Computed values

At the r²SCAN level, MoW2O9 in Cmmm (remark: doubtful: the cell and its end members may not have kept one structure) shows an alloy formation enthalpy from the P6/mmm parent compounds WO3 and MoO3 of 0.951 meV atom⁻¹.

According to MACE-MPA-0 (machine-learned potential), the (0 1 0) facet of ordered Sn0.5Ge0.5N in Ima2 (film thickness 11.5 Å) has a surface energy of 0.7 J/m2.

At the LDA+U level, a Fe dopant on a Mo site in WMoS2Se2 in P-6m2 (substituted fraction x = 1/4) (remark: doubtful: the moment doesn't fit the electron count, so bands are partly filled on this k-mesh) shows a total spin moment ms of the cell of 2.909 Bohr magnetons and a maximum site-projected spin moment of 3.300 Bohr magnetons.

According to r²SCAN, Al3InGa2As6 in P1 (remark: doubtful: it includes the strain energy of another functional's geometry) has an enthalpy of formation of -0.5 eV atom⁻¹.

At the GGA-PBEsol level, InGa5N6 in P3m1 shows a calculated largest gap near EF of 0.902 eV and a calculated HOMO-LUMO gap of 0.902 eV.

According to GGA-PBEsol, the (0 0 1) facet of nickel in Fm-3m (film thickness 8.7 Å) has a DOS near EF (about ±0.2 eV) of 1.702 states/eV per atom, a DOS spin polarization near EF of -79.39 % and a maximum site-projected spin moment of 0.715 Bohr magnetons.

At the GGA-PBE level, a Sn dopant on an In site in Pd8In2Se in P4/mmm (25% Sn substitution) shows a DOS near EF (about ±0.4 eV) of 0.348 states/eV per atom.

At the PET-OMAD-S (machine-learned potential) level, tantalum pentoxide in Cmmm shows a mean atomic volume of 14 Å3/atom. When Ta2O5 (Pmmm) is measured, the volume is 12.73 Å³/atom (diffraction).

According to DFT-LDA, the (1 1 0) facet of chalcopyrite silver indium selenide (film thickness 8.6 Å) has a VBM depth below vacuum of 5.7 eV.

According to GGA-PBEsol, the (0 1 0) facet of YCN in C2/m (film thickness 7.4 Å) has a surface energy of 1.3 J/m2.

According to GGA-PBEsol, a P dopant on a S site (site 3 of 4) in Pb5Sn2S4Se3 in Imm2 (25% P substitution) has a calculated HOMO-LUMO gap of 0.000 eV.

At the r²SCAN level, the (0 0 1) facet of monoclinic nickel diphosphide (film thickness 12.1 Å) (remark: doubtful) shows a calculated bandgap energy of 0.0 eV. In the lab, bulk NiP2 (monoclinic, C2/c) shows a band gap of 0.5 eV (polycrystal, thermal gap extrapolated to 0 K, resistivity vs temperature).

According to DFT-LDA, a sheet of Bi3SbTe6 in Cm (2 layers) has an EA of 4.7 eV.

According to GGA-PBEsol, α-RbC2N3 has a mean atomic volume of 18 Å3/atom. Experimentally, it has a volume of 18.06 Å³/atom (diffraction).

At the GGA-PBE level, the (11-20) facet of B2AsSb in R3m (film thickness 7.2 Å) shows a surface energy of 1.1 J/m2.

At the GGA-PBEsol level, RuNiSi4 in P4/mmm shows a lattice parameter a of 3.841 Å, a cell length c of 5.641 Å, a D_calc of 5.431 g/cm^3, a mean distance to the closest neighbouring atom of 2.353 Å and a min. internuclear distance of 2.338 Å.

At the PW91 level, the (1 0 0) facet of IrPtGeSi in Pmn2_1 (film thickness 7.2 Å) shows a calculated bandgap energy of 0.0 eV.

According to GGA-PBE, the (11-20) facet of silver aluminum telluride in R-3m (film thickness 4.1 Å) has a VBM depth below vacuum of 5.6 eV.

According to PET-OMAD-S (machine-learned potential), neutral antisite Al on the Cu sublattice in AlCu in R-3m (32-atom supercell, Al-rich conditions) has a formation energy of 0.1 eV.

At the GGA-PBEsol level, the (0 1 0) facet of HfTiN in Cmmm (film thickness 3.7 Å) shows a DOS near EF (about ±0.2 eV) of 0.982 states/eV per atom.

At the GGA-PBEsol level, LaCu2Ge2 in I4/mmm shows a lattice parameter a of 4.170 Å and a cell length c of 10.07 Å. Experiment gives LaCu2Ge2 (I4/mmm) a = 4.265, c = 10.17 Å (CeAl2Ga2 type).

At the r²SCAN+rVV10 level, Se substituting for Te in SnSiTe in P4/nmm (1 in 8) shows a DOS near EF (about ±0.4 eV) of 0.363 states/eV per atom.

According to GGA-PBE, a two-dimensional crystal of Bi2ScIn3Sb2Te12 has a mean distance to the closest neighbouring atom of 2.963 Å, a thickness t measured between outermost atomic centres of 7.316 Å, a lattice parameter a of 8.657 Å, a lattice parameter b of 14.97 Å, a mean separation ⟨d⟩ between indium and its 6 closest neighbors of 3.064 Å and a mean separation ⟨d⟩ between scandium and its 6 closest neighbors of 2.965 Å.

According to GGA-PBE, the (100) surface of Cu2NiSn in Pmn21 (4.3 Å film) (remark: doubtful: it includes the strain energy of another functional's geometry) has a surface energy of 1.1 J/m2.

According to GGA-PBEsol, GaAlAsP in Cm has a calculated lowest direct bandgap of 1.542 eV.

According to r²SCAN+rVV10, MnFeNi in I4mm has a net spin moment of 2.1 Bohr magnetons per atom.

According to vdW-DF, LuReNiAl in F-43m (remark: doubtful: it includes the strain energy of another functional's geometry) has an enthalpy of formation of -0.1 eV atom⁻¹.

At the HSE06@PBE level, the (0 0 1) facet of magnesium metasilicate in Pnma (film thickness 9.7 Å) shows an EA of 2.9 eV.

According to GGA-PBEsol, In3Al3Sb4As2 in Cm has a mean atomic volume of 30 Å3/atom.

According to GGA-PBE, La3YO6 in P3m1 has a lattice parameter a of 3.882 Å and a cell length c of 12.23 Å.

At the MACE-MPA-0 (machine-learned potential) level, the (1 1 0) facet of CoAgCu in I4mm (film thickness 9.2 Å) shows a surface energy of 1.1 J/m2.

According to rVV10, BaGa3Sn2 in P-3m1 (remark: doubtful: it includes the strain energy of another functional's geometry) has an alloy formation enthalpy from the P6/mmm parent compounds BaSn5 and BaGa5 of -3.769 meV atom⁻¹.